Calculated properties

AgO2Sr [P4/mmm, No. 123] / r²SCAN+rVV10 / mean atomic volume 14.6 Å³ per atom
ZrTa2Mo [Fm-3m] / r²SCAN+rVV10 / mean atomic volume 18.0 Å³ per atom
NaPo6Te2 [P-3m1, No. 164] / r2SCAN meta-GGA / mean atomic volume 35.7 Å³ per atom
pyrite-type zinc disulfide / r²SCAN+rVV10 / mean atomic volume 17.3 Å³ per atom
Rb2Te3Zn [C2/m, No. 12] / r²SCAN+rVV10 / mean atomic volume 38.1 Å³ per atom
BaIZn [P-3m1, No. 164] / r²SCAN+rVV10 / mean atomic volume 38.4 Å³ per atom
CaCu2P2 [P-3m1] / r2SCAN meta-GGA / mean atomic volume 17.3 Å³ per atom
CO5Pb3 [Pnma, No. 62] / r²SCAN+rVV10 / mean atomic volume 16.5 Å³ per atom
Au2CaNi [Cmcm, No. 63] / r2SCAN meta-GGA / mean atomic volume 18.5 Å³ per atom
LiBrO3·H2O [P1, No. 1] / rev-vdW-DF2 / mean atomic volume 11.4 Å³ per atom
Li3Hg [Fm-3m] / r2SCAN meta-GGA / mean atomic volume 17.2 Å³ per atom; vs observed: volume 17.65 Å³/atom (diffraction)
vacancy-ordered double perovskite cesium titanium(IV) iodide / r²SCAN+rVV10 / mean atomic volume 41.4 Å³ per atom
B2Se4Te [I4/m, No. 87] / r²SCAN+rVV10 / mean atomic volume 21.5 Å³ per atom
CsTlF2 [Fm-3m] / r²SCAN+rVV10 / mean atomic volume 21.0 Å³ per atom
H3Hg4Sc [P3m1, No. 156] / DFT (PBEsol) / mean atomic volume 16.5 Å³ per atom
Ag2ScO2 [P-3m1] / r2SCAN meta-GGA / mean atomic volume 14.7 Å³ per atom
N2Sn2Ti3V [P3m1, No. 156] / r2SCAN meta-GGA / mean atomic volume 14.2 Å³ per atom
H6Rb3Rh [P-3m1, No. 164] / r2SCAN meta-GGA / mean atomic volume 22.5 Å³ per atom
In2TiF6 [Fm-3m] / r²SCAN+rVV10 / mean atomic volume 16.7 Å³ per atom
BRe2Ti [Cmcm, No. 63] / r2SCAN meta-GGA / mean atomic volume 12.7 Å³ per atom
KNb3Sn2Bi2 [Fmmm] / r2SCAN meta-GGA / mean atomic volume 26.6 Å³ per atom
Cs2O5Se2 [C2/c, No. 15] / r²SCAN+rVV10 / mean atomic volume 21.9 Å³ per atom
Cs2HgCdBr6 [P-3m1] / r²SCAN+rVV10 / mean atomic volume 33.9 Å³ per atom
SrAu [Pm-3m] / r2SCAN meta-GGA / mean atomic volume 27.5 Å³ per atom; vs observed: SrAu (P21/m): volume 29.10 Å³/atom (diffraction)
Na2S6Ti3 [R-3, No. 148] / r²SCAN+rVV10 / mean atomic volume 19.4 Å³ per atom
aluminum monoxycarbide [R-3m, No. 166] / r2SCAN meta-GGA / mean atomic volume 9.1 Å³ per atom
KHg2-type Al2Sr / r2SCAN meta-GGA / mean atomic volume 25.1 Å³ per atom
KNaTe [P4/nmm, No. 129] / r²SCAN+rVV10 / mean atomic volume 34.2 Å³ per atom; vs observed: KNaTe (Pnma): volume 33.78 Å³/atom (diffraction)
AlNaTe2 [I4/mcm, No. 140] / DFT (PBE) / mean atomic volume 29.7 Å³ per atom
SrPtSb-type AsBaPt / DFT (PBEsol) / mean atomic volume 25.2 Å³ per atom
inverse perovskite InNSc3 / r2SCAN meta-GGA / mean atomic volume 17.7 Å³ per atom; vs observed: volume 17.60 Å³/atom (diffraction)
HfO6TaY [Pc, No. 7] / HSE06 hybrid DFT / mean atomic volume 12.0 Å³ per atom